Computed values

Crystal; Space group; System; Functional; Mean atomic volume [Å³ per atom]; experimental value
Pb3CdSe3Te; R3m; -; HSEsol; 28; -
VSi2I6; #12; -; rVV10; 34; -
SrRuHgH6; #160; -; PET-OMat-S+D3(BJ) (machine-learned potential); 11; -
Cs2NaInCl4; P2/m; -; DFT-PBEsol; 33; -
Ta3Ir6Cu2Au; #71; -; DFT-r2SCAN; 15; -
TaMoPt6; P-6m2; -; DFT-r2SCAN; 15; -
YCu2Sn; #225; -; r2SCAN-L; 18; -
CaAl2B2O7; R32; at 2 GPa; MACE-MPA-0 (machine-learned potential); 13; -
ZnAs; #61; at 4 GPa; DFT-PBEsol; 18; ZnAs (Pbca) at ambient pressure: volume 19.46 Å³/atom (100 K, diffraction)
AgInTe2O8; #12; -1.5% biaxial strain in the (001) plane; PET-MAD-S 1.6 (machine-learned potential); 16; -
HfIr2Zn; #225; -; DFT-PBEsol; 15; -
Cd4SnS5; #44; -; BEEF-vdW; 28; -
Ba2Zn2AsSbF2; #99; -1.5% uniaxial strain along [100]; DFT (LDA); 21; -
CdPt5P; #123; -; HSEsol; 15; -
K2CuGaF6; #12; -; SevenNet-l3i5 (machine-learned potential); 19; -
CdHg3STe3; Amm2; +1.6% biaxial strain in the (001) plane; DFT-PBEsol; 32; -
epsilon-TaN; #189; at 2 GPa; DFT-PBEsol; 11; TaN (P-62m) at ambient pressure: volume 11.34 Å³/atom (diffraction)
Mg4As2O; #139; -; MACE-MPA-0 (machine-learned potential); 17; -
Ga2AlBSb4; #156; -; vdW-DF3-opt1; 26; -
Mg4Mn4SnSi2Ge; I4mm; -; PET-OMat-S (machine-learned potential); 17; -
In3GaP3As; #38; -; DFT-PBEsol; 25; -
HfPt2O6; P-31m; -; DFT-PBEsol; 11; -
PdAl2; #225; +3.6% biaxial strain in the (001) plane; MEAM (force field); 16; -
Fr5CuO2Te; #123; -; DFT-HSE06; 40; -
fluorite-type PtSn2; -; +1.2% biaxial strain in the (110) plane; optB88-vdW; 25; unstrained PtSn2 (Fm-3m): volume 22.25 Å³/atom (diffraction)
Mn2GaSi; #65; -; DFT-PBEsol; 12; -
CdTi2C; #160; -; DFT-PBEsol; 15; -
Y6As2PSb3; C2/m; -; HSE12; 27; -
CuNi2Co3; #123; -; r2SCAN+rVV10; 11; -
Mg3BN3; #123; at 15 GPa; DFT (LDA); 9; Mg3BN3 (P63/mmc) at ambient pressure: volume 12.46 Å³/atom (diffraction)
CaSi2Al2; P4/nmm; -; DFT-r2SCAN; 20; CaSi2Al2 (P-3m1): volume 21.11 Å³/atom (diffraction)
RbLaSe2; #164; -; DFT-PBEsol; 34; RbLaSe2 (R-3m): volume 33.60 Å³/atom (153 K, diffraction)